DFT results

Measurements on Nb5Si3 (I4/mcm) at ambient pressure find a volume of 15.91 Å³/atom (diffraction). tetragonal Nb₅Si₃ (space group I4/mcm, tetragonal) (at a pressure of 12 GPa) was studied in r2SCAN, where its volume equals 15.3 Å^3/atom.
monoclinic Ag₂CdSiS₂Se₂ (space group C2, monoclinic) (uniaxially strained by +0.8% along [010]) was studied in r2SCAN, where its volume equals 23.9 Å^3/atom.
In the lab, Ga2O3 (C2/m) shows a volume of 10.44 Å³/atom (273 K, diffraction). Within MACE-MPA-0 (machine-learned potential), alpha-Ga₂O₃ is found to have a volume of 10.0 Å^3/atom.
triclinic KHTeO₃ (space group P1̄, triclinic) was studied in PBEsol, where its volume equals 16.0 Å^3/atom.
Within r2SCAN, trigonal CsNaTeSe (space group P3m1, trigonal) is found to have a volume of 40.5 Å^3/atom.
Within PET-OMat-S (machine-learned potential), monoclinic Co₃PdNi₄ (space group C2/m, monoclinic) is found to have a volume of 11.4 Å^3/atom.
Within r2SCAN+D3(BJ), LuAlCl6 (space group C2) is found to have a volume of 25.1 Å^3/atom.
Within PBEsol, monoclinic Fe₂Co₃Mn₄ (space group C2/m, monoclinic) (remark: doubtful) is found to have a volume of 10.1 Å^3/atom.
Within PET-OMat-S (machine-learned potential), tetragonal Mo₃Al₂ (space group P4/mbm, tetragonal) is found to have a volume of 15.4 Å^3/atom.
Within SevenNet-0 (machine-learned potential), cubic Hg₄Se₃S (space group P4̄3m, cubic) is found to have a volume of 29.9 Å^3/atom.
Within SevenNet-l3i5 (machine-learned potential), triclinic Mn₅FePt₂Ni₈ (space group P1̄, triclinic) (-2% (001) biaxial strain) is found to have a volume of 11.9 Å^3/atom.
Within r2SCAN, HfVSb (space group I4/mmm) (-0.5% biaxial strain in the (110) plane) is found to have a volume of 19.0 Å^3/atom.
Within PET-OMAD-S (machine-learned potential), tetragonal Y₅Se₄S (space group I4/mmm, tetragonal) is found to have a volume of 22.5 Å^3/atom.
TiMo2Si3C6 (space group P3m1) was studied in PET-OMat-S (machine-learned potential), where its volume equals 11.8 Å^3/atom.
Within PET-OMat-S (machine-learned potential), TiW2AlC2 (space group P63/mmc) is found to have a volume of 12.2 Å^3/atom.
trigonal Li₂TiCl₆ (space group P3̄1m, trigonal) was studied in r2SCAN+D3(BJ), where its volume equals 20.8 Å^3/atom.
Within PET-OMat-S (machine-learned potential), orthorhombic Eu₂Co₃RuSi₄ (space group C222, orthorhombic) (uniaxially strained by +2% along [010]) is found to have a volume of 16.2 Å^3/atom.
Within PBEsol, monoclinic La₂ScGaO₆ (space group C2/m, monoclinic) is found to have a volume of 12.3 Å^3/atom.
In experiments on CdTe (F-43m), the volume is 34.01 Å³/atom (diffraction). Within bond-order (force field), wurtzite CdTe (space group P63mc) is found to have a volume of 34.1 Å^3/atom.
monoclinic Co₄CuPt₃ (space group Cm, monoclinic) was studied in MACE-MPA-0 (machine-learned potential), where its volume equals 13.1 Å^3/atom.
Within SOGGA, tetragonal CdHg₂ZnTe₄ (space group I4̄, tetragonal) (-0.8% (001) biaxial strain) is found to have a volume of 32.1 Å^3/atom.
Within MACE-MPA-0 (machine-learned potential), Nb3Ru2Mo3 (space group Immm) is found to have a volume of 16.1 Å^3/atom.
Within HSE06, MgSc2Fe (space group P4/mmm) is found to have a volume of 19.2 Å^3/atom.
monoclinic BaPd₂As₂ (space group C2/m, monoclinic) (at a pressure of 3 GPa) was studied in SOGGA, where its volume equals 19.6 Å^3/atom.
Within r2SCAN, Ag3ZrF7 (space group R3m) is found to have a volume of 14.1 Å^3/atom.
beta-InSe (-2% (0001) biaxial strain) was studied in r2SCAN+D3(BJ), where its volume equals 28.9 Å^3/atom.
GdMnRuGe2 (space group I-4m2) (+1% biaxial strain in the (001) plane) was studied in PET-OMat-S (machine-learned potential), where its volume equals 17.8 Å^3/atom.
CaYCo2Si (space group Imm2) was studied in HSE06, where its volume equals 18.0 Å^3/atom.
trigonal Mg₃Pd₄Ga₂ (space group P3̄m1, trigonal) (-1.2% (0001) biaxial strain) was studied in PBEsol, where its volume equals 15.0 Å^3/atom.
AgCuZnGeTe4 (space group I-4) (+2% biaxial strain in the (001) plane) was studied in r2SCAN, where its volume equals 29.3 Å^3/atom.
tetragonal Y₂ZnAl (space group P4/mmm, tetragonal) was studied in LDA, where its volume equals 21.5 Å^3/atom.
hexagonal Hf₂Rh₂GaAl (space group P6̄m2, hexagonal) was studied in r2SCAN, where its volume equals 16.5 Å^3/atom.